Computed values

## SnGeO$_{3}$ [R32]
MACE-MPA-0+D3(BJ) (machine-learned potential) results
min. optical phonon freq. at Γ (imag. as negative): 26.82 cm^-1

## YSc$_{2}$In$_{2}$N$_{5}$ [Immm], -0.8% biaxial strain in the (001) plane
GGA-PBE results
min. optical phonon freq. at Γ (imag. as negative): 94.11 cm^-1

## hcp copper
EAM (force field) results
min. optical phonon freq. at Γ (imag. as negative): 107.3 cm^-1

## lead hafnate (PbHfO$_{3}$) [P4mm], on the lattice of PbTiO3
PET-OMAD-S (machine-learned potential) results
min. optical phonon freq. at Γ (imag. as negative): 62.56 cm^-1

## tetragonal PTO, +1.6% uniaxial strain along [001], other dimensions held
GGA-PBE results
min. optical phonon freq. at Γ (imag. as negative): 92.95 cm^-1
⟨ε$_{∞}$⟩: 6.040
isotropically averaged refractive index n(λ → ∞): 2.458
extraordinary minus ordinary refractive index: -0.055
experimental value: unstrained PbTiO3 (P4mm): electronic permittivity = 7 (300 K), refractive index = 2.668 (ceramic, at 633 nm, 300 K, ellipsometry)

## TiMoN$_{2}$ [P$\bar{3}$m1]
GGA-PBE results
min. optical phonon freq. at Γ (imag. as negative): 222.3 cm^-1

## Mo$_{4}$MnFeB$_{4}$ [P4/m]
SevenNet-0 (machine-learned potential) results
min. optical phonon freq. at Γ (imag. as negative): 110.4 cm^-1

## V2ReRu [Fm-3m]
GGA-PBE results
min. optical phonon freq. at Γ (imag. as negative): 155.6 cm^-1

## LiInFe$_{4}$O$_{8}$ [F$\bar{4}$3m]
MACE-MPA-0 (machine-learned potential) results
remark: not the ground state
min. optical phonon freq. at Γ (imag. as negative): 127.7 cm^-1

## Al2NP [P3m1]
GGA-PBE results
min. optical phonon freq. at Γ (imag. as negative): 149.8 cm^-1

## 211 MAX phase Nb$_{2}$CAl
MACE-MPA-0 (machine-learned potential) results
min. optical phonon freq. at Γ (imag. as negative): 72.46 cm^-1

## MgZn$_{3}$O$_{4}$ [P3m1], +1% biaxial strain in the (0001) plane
GGA-PBEsol results
min. optical phonon freq. at Γ (imag. as negative): 75.58 cm^-1

## GeSc$_{2}$SeTe$_{3}$ [Imm2]
PET-OMat-S (machine-learned potential) results
min. optical phonon freq. at Γ (imag. as negative): -60.47 cm^-1

## NaLiTa$_{2}$O$_{6}$ [R3]
MACE-MPA-0 (machine-learned potential) results
min. optical phonon freq. at Γ (imag. as negative): 122.5 cm^-1

## AgP2BiS6, sheet, on the lattice of AgP2BiSe6
GGA-PBE results
remark: doubtful: a control may not isolate what it is meant to, or may not be quite as described
min. optical phonon freq. at Γ (imag. as negative): 36.55 cm^-1

## GeSi$_{2}$ [I$\bar{4}$m2], -0.5% biaxial strain in the (001) plane
LDA results
min. optical phonon freq. at Γ (imag. as negative): 93.61 cm^-1

## LaYSc2O6 [P4/mmm]
SevenNet-0 (machine-learned potential) results
min. optical phonon freq. at Γ (imag. as negative): -296.6 cm^-1

## TaRuCo$_{2}$ [P4/mmm]
LDA results
min. optical phonon freq. at Γ (imag. as negative): 142.8 cm^-1

## hcp elemental silver, +1% uniaxial strain along [0001]
r²SCAN results
min. optical phonon freq. at Γ (imag. as negative): 64.69 cm^-1

## Cs2HgSe [Fm-3m]
vdW-DF-C09 results
min. optical phonon freq. at Γ (imag. as negative): 53.87 cm^-1

## Hf2Zr2TiO10 [R-3m]
SevenNet-l3i5 (machine-learned potential) results
min. optical phonon freq. at Γ (imag. as negative): -165.3 cm^-1

## wurtzite BeO [P63mc], +0.5% biaxial strain in the (0001) plane
GGA-PBEsol results
min. optical phonon freq. at Γ (imag. as negative): 324.9 cm^-1
⟨ε$_{∞}$⟩: 3.126
experimental value: unstrained BeO (P63mc): electronic permittivity = 2.9 (square of refractive index)

## Ga$_{6}$AlP$_{2}$As$_{5}$ [Cm]
GFN1-xTB (tight binding) results
min. optical phonon freq. at Γ (imag. as negative): 54.00 cm^-1

## HgZnTe$_{2}$ [P$\bar{4}$m2], +3% biaxial strain in the (110) plane
PET-OMat-S (machine-learned potential) results
min. optical phonon freq. at Γ (imag. as negative): 29.43 cm^-1